Simulation summary

- α-cristobalite SiO2 (P41212): DFT-r2SCAN compression modulus 15 GPa; vs observed: bulk modulus = 11.5 GPa (single crystal, X-ray diffraction under pressure)
- trigonal Ti6N (P-31m, trigonal): DFT-r2SCAN compression modulus 140 GPa